DFT results

2H-WS$_2$, ε$_{biax}$ = -1% in the (0001) plane / rev-vdW-DF2 / lowest ω$_{opt}$(Γ) (< 0 if imaginary): 26.85 1/cm / directionally averaged lattice thermal conductivity κ$_L$ at 300 K: 134.9 W/(m·K) / κ$_L$ perpendicular to c at 300 K: 200.8 W/(m·K) / c-axis lattice thermal conductivity at 300 K: 3.154 W/(m·K) / directionally averaged lattice thermal conductivity at 300 K without isotope scattering: 189.7 W/(m·K); vs experiment: unstrained WS2 (P63/mmc): thermal conductivity 53 W/(m K) (bilayer), thermal conductivity 124 W/(m K) (in the basal plane, 295 K), thermal conductivity 2.9 W/(m K) (along c, 295 K, frequency-domain thermoreflectance)
Ti$_2$BaO$_5$ (C2, no. 5) / hybrid DFT (HSE06) / lowest ω$_{opt}$(Γ) (< 0 if imaginary): 69.16 1/cm
BaPt3Ga4 (P4/mmm) / hybrid DFT (HSE06) / lowest ω$_{opt}$(Γ) (< 0 if imaginary): 51.95 1/cm
Y3PdGa2 (P4/mmm) / DFT (r2SCAN) / lowest ω$_{opt}$(Γ) (< 0 if imaginary): 71.48 1/cm
HfSi$_2$GeO$_8$ (Cmm2, no. 35), at p = 3 GPa / DFT (PBEsol) / lowest ω$_{opt}$(Γ) (< 0 if imaginary): 32.77 1/cm / average ε$_∞$: 4.209 / isotropically averaged refractive index n(λ → ∞): 2.051
Zn$_3$PI$_3$ (Pm, no. 6) / DFT (r2SCAN) / lowest ω$_{opt}$(Γ) (< 0 if imaginary): 38.70 1/cm / average ε$_∞$: 5.383 / isotropically averaged refractive index n(λ → ∞): 2.320
As2S2Te (R3m), on the lattice of Sb2S2Te / r²SCAN+rVV10 / lowest ω$_{opt}$(Γ) (< 0 if imaginary): -143.6 1/cm
Al$_6$Si$_5$ (R$\bar{3}$c, no. 167), constrained to the Al$_6$Ge$_5$ lattice / DFT (PBEsol) / lowest ω$_{opt}$(Γ) (< 0 if imaginary): 67.70 1/cm
ZnTe (P6$_4$22, no. 181), applied [0001]–[1$\bar{1}$00] shear of +6.75% / DFT (r2SCAN) / lowest ω$_{opt}$(Γ) (< 0 if imaginary): 50.64 1/cm
Rb$_2$Ca$_2$SbBi (P4mm, no. 99) / hybrid DFT (HSE06) / lowest ω$_{opt}$(Γ) (< 0 if imaginary): 42.95 1/cm
GaInS$_2$ (R3m, no. 160) / rVV10 / lowest ω$_{opt}$(Γ) (< 0 if imaginary): 22.59 1/cm
TiYGe (P4/nmm, no. 129), constrained to the YZrGe lattice / DFT (PBEsol) / lowest ω$_{opt}$(Γ) (< 0 if imaginary): 101.6 1/cm
VTl$_2$F$_6$ (Fm$\bar{3}$m, no. 225), +0.8% axial strain in the [111] direction / DFT (r2SCAN) (remark: doubtful: the cells may be in different spin or electronic states, so their differences needn't come from the stated change) / lowest ω$_{opt}$(Γ) (< 0 if imaginary): -850.7 1/cm
In$_5$Sb$_3$S$_3$ (Pmm2, no. 25) / DFT (PBEsol) / lowest ω$_{opt}$(Γ) (< 0 if imaginary): 26.50 1/cm
PtNbSe4 (P2/m) / HSE06+D3(BJ) / lowest ω$_{opt}$(Γ) (< 0 if imaginary): -125.0 1/cm
HgNO$_2$ (P2$_1$/c, no. 14), at p = 1.5 GPa / rVV10 / lowest ω$_{opt}$(Γ) (< 0 if imaginary): 18.43 1/cm